[PBE] ZnAg6Si (Pmm2), under biaxial strain of +2.25% in the (001) plane: calculated bandgap energy = 0.00 eV
[PET-MAD-S 1.6 (machine-learned potential)] YGaN2 (P4/mmm): polycrystalline shear modulus in the Voigt-Reuss-Hill approximation = 119.4 GPa, aggregate Young's modulus Y (VRH) = 292.9 GPa, elastic stiffness c11 = 348.9 GPa, elastic stiffness c12 = 89.45 GPa, elastic stiffness c13 = 96.32 GPa, elastic stiffness c33 = 346.0 GPa
[PBEsol] InNbO4 (P2/c): calculated Eg (direct) = 3.394 eV
[SevenNet-l3i5 (machine-learned potential)] MoTaC2 (Pmm2): V/N = 10.9 Å³ per atom
[PBE] Ti2WRu3 (Cmmm): unit-cell edge length a = 4.405 angstrom, b lattice parameter = 13.23 angstrom, c-axis lattice parameter = 3.044 angstrom, ρ_calc = 10.91 g/cc, average nearest-neighbour interatomic distance = 2.666 angstrom, minimum distance from Ti to its nearest neighbors = 2.663 angstrom
[LDA] VHf2NbO8 (Cmm2): V/N = 11.3 Å³ per atom
[PET-OMat-S (machine-learned potential)] FeMg3S8 (R-3): V/N = 17.4 Å³ per atom
[PBE] PbSi6C7 (R3m): near-Fermi-level density of states (DOS, window half-width ≈ 0.4 eV) = 0.035 states/eV per atom
[r2SCAN] Sn2HgCdS4 (P3m1): near-Fermi-level density of states (DOS, window half-width ≈ 0.2 eV) = 0.185 states/eV per atom
[PBE+D3(BJ)] WNbS3Te (Pm): E_f = -0.82 eV/atom
[PBE] Mn (Im-3m), at 9 gigapascals: V/N = 10.6 Å³ per atom [expt.: Mn (I-43m) at ambient pressure: volume = 12.21 Å³/atom (298 K, diffraction)]
[PBEsol] B1 MgS: V/N = 17.4 Å³ per atom [expt.: volume = 17.61 Å³/atom (diffraction)]
[PBEsol] Mo3NbS8 (P-6m2) (remark: doubtful: it includes the strain energy of another functional's geometry): E_f = -1.18 eV/atom
[PBEsol] AlCo4CuSe8 (F-43m), uniaxially strained by -0.5% along [111] (remark: doubtful: the gap is so narrow that the bands may be inverted): CBM effective mass = 0.39 m_0
[PBE] Zn2Al5 (C2/m), -1.5% biaxial strain in the (001) plane: V/N = 16.0 Å³ per atom
[r2SCAN+D4] Sb2AsPO8, isolated sheet: CBM effective mass = 1.03 m_0
[MACE-MPA-0 (machine-learned potential)] NaO (P-62m), -0.8% biaxial strain in the (11-20) plane: strain energy = 0.574 meV atom⁻¹, mean in-plane stress (negative in compression) = -0.877 GPa
[LDA] Ni2In-type SnMn2: spin polarisation of the electronic states near the Fermi level = -31.57 %, max. atomic spin moment ms = 2.574 μ_B
[MACE-MPA-0+D3(BJ) (machine-learned potential)] PtSnS2Se2 (P2/m): V/N = 22.0 Å³ per atom
[MACE-MPA-0 (machine-learned potential)] HfAl2SnO6 (P4/mmm): V/N = 10.4 Å³ per atom
[PBE+D3(BJ)] In3Se2S (Cm), +3% biaxial strain in the (001) plane, other dimensions held: average nearest-neighbour interatomic distance = 2.631 angstrom, minimum distance from In to its nearest neighbors = 2.570 angstrom, maximum first-shell bond length around indium = 2.816 angstrom
[PBEsol] Ni2YLaO6 (P4/mmm) (remark: doubtful: it includes the strain energy of another functional's geometry): E_f = -2.27 eV/atom
[vdW-DF] V2MgO6 (C2/m), at 2 gigapascals: calculated Eg (direct) = 2.602 eV
[PBEsol] alpha-quartz SiO2, at 4 gigapascals: unit-cell edge length a = 4.766 angstrom, c-axis lattice parameter = 5.303 angstrom, ρ_calc = 2.869 g/cc, average nearest-neighbour interatomic distance = 1.612 angstrom, minimum distance from Si to its nearest neighbors = 1.612 angstrom, maximum first-shell bond length around silicon = 1.619 angstrom [expt.: SiO2 (quartz, P3121) at ambient pressure: a = 4.913, c = 5.405 Å (298 K); SiO2 (β-quartz (low-temperature, trigonal), P3121) at ambient pressure: density = 2.65 g/cm³ (298 K)]
[LDA] 8H-SiC (P63mc), uniaxially strained by -4.5% along [0001]: CBM effective mass = 0.38 m_0 [expt.: unstrained SiC (6H, P63mc): electron mass = 0.69 m_e]
[rVV10] 1T-VSe2: ρ_calc = 5.557 g/cc, average nearest-neighbour interatomic distance = 2.520 angstrom, unit-cell edge length a = 3.415 angstrom, c-axis lattice parameter = 6.179 angstrom, avg. NN distance at the V site (6 neighbors) = 2.520 angstrom [expt.: a = 3.358, c = 6.101 Å (1T polytype, 300 K, powder X-ray diffraction)]
[r2SCAN] NaCl-type ScSb: V/N = 25.4 Å³ per atom [expt.: volume = 25.14 Å³/atom (diffraction)]
[PBE] TiPt2NiSi4 (Pm): unit-cell edge length a = 5.527 angstrom, b lattice parameter = 3.506 angstrom, c-axis lattice parameter = 6.137 angstrom, ρ_calc = 8.505 g/cc, average nearest-neighbour interatomic distance = 2.421 angstrom, conventional unit cell angle β = 90.20 °
[PBEsol] Ti6HfC2N5 (R3m), -3.6% equibiaxial strain in (0001), other strain components zero: near-Fermi-level density of states (DOS, window half-width ≈ 0.4 eV) = 0.301 states/eV per atom, strain energy = 58.41 meV atom⁻¹, mean in-plane stress (negative in compression) = -28.53 GPa
[PBEsol+D3(BJ)] Sb2SSeI2 (Pmn21), under biaxial strain of -2% in the (001) plane: directional harmonic mean hole mass ⟨1/mh*⟩⁻¹ = 0.953 m_0
[PBE+D3(BJ)] SnHfSe4 (P-3m1), at 3 gigapascals: V/N = 23.2 Å³ per atom
[r2SCAN] hcp Ru, -3.6% equibiaxial strain in (11-20), other strain components zero: near-Fermi-level density of states (DOS, window half-width ≈ 0.2 eV) = 0.701 states/eV per atom, mean magnitude of the group velocity on the Fermi surface = 7.296 10⁵ m/s, strain energy = 104.2 meV atom⁻¹, mean in-plane stress (negative in compression) = -37.04 GPa